## rock-salt CsCl (Fm-3m), Rb substituting for Cs, 1 in 16
DFT-r2SCAN results
calculated widest gap near the Fermi level: 5.455 eV
calculated gap between filled and empty levels: 5.455 eV
observed: undoped CsCl (CsCl type, Pm-3m): band gap 8.3 eV (mostly low-temperature values)

## PdSn4 (Ccce)
PET-OMAD-S (machine-learned potential) results
volume: 23.5 Å³ per atom
observed: volume 23.55 Å³/atom (diffraction)

## ordered Si0.25Ge0.75 (P-4m2, no. 115)
DFT-PBEsol results
elastic Debye temperature: 395.6 K

## In3As2Sb (I-4m2), Sn substituting for Sb, 1 in 5
DFT-PBEsol results
substitution energy: 0.81 eV

## Si, (111) face, 6.3 Å slab, dangling bonds saturated with H
DFT-PBE results
distance between the film's outermost nuclei other than H: 3.882 Å
shortest distance between two atoms other than H: 2.358 Å

## Bi1 Ga1 S3, 2D slab
RPBE results
remark: doubtful: it includes the strain energy of another functional's geometry
energy of formation: -0.32 eV per atom

## Ba1 Na9 (P-6m2, no. 187), (11-20) face, 3.9 Å thick layer
DFT-PBE results
surface energy: 0.20 J/m²

## MoCoSi (Pnma)
DFT-PBE results
density of states within about 0.4 eV of the Fermi level: 0.829 states/eV per atom

## PtPdTe2Se2 (Pm)
optB88-vdW results
remark: without LO-TO splitting
top optical phonon: 195 cm⁻¹

## Al1 As1 Ga1 In2 P3 (Pm, no. 6)
DFT-PBE results
volume: 24.3 Å³ per atom

## TaMo3S8 (P-6m2), N substituting for S (site 1 of 4), 12.5% N
revTPSS results
density of states within about 0.4 eV of the Fermi level: 0.071 states/eV per atom

## B4 Nb1 Sc1 (Pmmm, no. 47), S_B defect (site 2 of 2), 1-in-16 replacement
SCAN results
remark: doubtful: it includes the strain energy of another functional's geometry
substitution energy: 3.60 eV

## Cd3 P4 Sb2 (P-43m, no. 215)
DFT-PBE results
density: 4.801 g/cm³
mean distance to the nearest neighbour: 2.704 Å
lattice constant a: 6.246 Å
mean distance from Cd to its 4 nearest neighbours: 2.705 Å

## Ge1 Ni1 Pd1 (P4/nmm, no. 129), (001) face, 18.9 Å thick layer
DFT-PBE results
surface energy: 1.03 J/m²

## TiP-type HfP, P_Hf^0 defect, supercell size: 32 atoms, chemical potential limit: Hf-rich
PET-OMat-S (machine-learned potential) results
defect formation energy: 6.40 eV

## GeSiO4 (Cmmm), (010) surface, 12.3 Å film
PBEsol+D3 results
calculated smallest direct gap: 2.357 eV

## Pt1 Se1 Te1 (P3m1, no. 156), Br_Se defect, 1-in-9 replacement
rVV10 results
density of states within about 0.4 eV of the Fermi level: 0.357 states/eV per atom

## Ti3SnS8 (P-3m1), neutral Sn-on-S antisite (next to 3 Ti), 36-atom cell, from the pure elements
DFT (LDA) results
remark: doubtful: it includes the strain energy of another functional's geometry
defect formation energy: 0.67 eV

## MgHg2 (I4/mmm), (001) surface, 8.8 Å film
DFT-PBE results
remark: doubtful
density of states within about 0.2 eV of the Fermi level: 0.450 states/eV per atom

## Co7 Ge6 Ti4 (Im-3m, no. 229), Au_Co defect (4-fold site), Au doping level: 14.3%
DFT (LDA) results
density of states within about 0.4 eV of the Fermi level: 0.806 states/eV per atom
net spin moment of the cell: 0.008 μB
largest spin moment on one atom: 0.004 μB

## Cd2 Cl6 Cs1 K1 (Fm-3m, no. 225)
revPBE+D3(BJ) results
calculated band gap: 1.94 eV

## C1 N1 Ti2 (P-3m1, no. 164)
MACE-MPA-0 (machine-learned potential) results
energy of formation: -1.26 eV per atom

## Ge1 Si2 (P-3m1, no. 164), As_Si defect (next to 1 Ge and 3 Si), -1.2% equibiaxial strain in (0001) ∥ cubic {111}, replacing 1 in every 36
DFT-PBE results
substitution energy: 0.47 eV

## Al5 As4 In3 P4 (P1, no. 1)
PET-OMAD-S+D3(BJ) (machine-learned potential) results
energy of formation: -0.31 eV per atom